Calculated properties

When an atomically thin sheet of Ti2W2MoS10 is calculated with optB88-vdW, the CBM depth below vacuum is 6.23 eV.

We ran GFN1-xTB (tight binding) on Si11GeN16 (P1) (+2% uniaxial strain along [001]) and found that its volume per atom is 11.6 Å³/atom.

We ran CHGNet 0.3.0 (machine-learned potential) on TiVO4 (Pmmm, #47) and found that its volume per atom is 10.5 Å³/atom.

When NaCuZnO2 (I4mm, #107) (P = 7.5 GPa) is calculated with PBEsol, the lattice parameter a is 3.083 Å, the lattice parameter c is 11.82 Å, the crystal density is 5.435 g/cm3, the avg. NN distance r_NN is 1.928 Å and the mean Cu-site bond distance (CN = 5) is 2.184 Å.

We ran LDA on YSc2In2N5 (R3m, #160) ((0001) biaxial strain, ε = +0.8%) and found that its CBM effective mass is 0.35 m0.

We ran PBEsol on hexagonal close-packed nickel (+3% (0001) biaxial strain, out-of-plane dimension fixed) (remark: without LO-TO splitting) and found that its top zone-centre optical mode is 277 cm-1.

When Sn5Si3 (P3m1) is calculated with PBEsol, the crystal density is 4.930 g/cm3, the avg. NN distance r_NN is 2.585 Å, the lattice parameter a is 4.297 Å, the lattice parameter c is 14.28 Å and the mean Sn-site bond distance (CN = 4) is 2.727 Å.

When 3R-tungsten disulphide is calculated with r2SCAN, the theoretical bandgap is 0.99 eV. Experiment gives WS2 (R3m) an optical gap of 2.07 eV (3R).

When GeSi5 (C2/m, #12) (under uniaxial strain of -1.5% in the [001] direction, other dimensions fixed) is calculated with PBEsol, the theoretical direct gap E_g,dir is 0.624 eV.

When KH2PO3S (Cm) is calculated with PBEsol, the volume per atom is 14.1 Å³/atom. In the lab, it shows a volume of 14.40 Å³/atom (293 K, diffraction).

When θ-Ni2Si (P63/mmc) is calculated with PBEsol, the volume per atom is 10.6 Å³/atom. Measurements on Ni2Si (P63/mmc) find a volume of 10.51 Å³/atom (diffraction).

We ran PET-OMat-S (machine-learned potential) on Rb6PAs (P-6m2, #187) and found that its stiffness matrix element C44 is 4.02 GPa.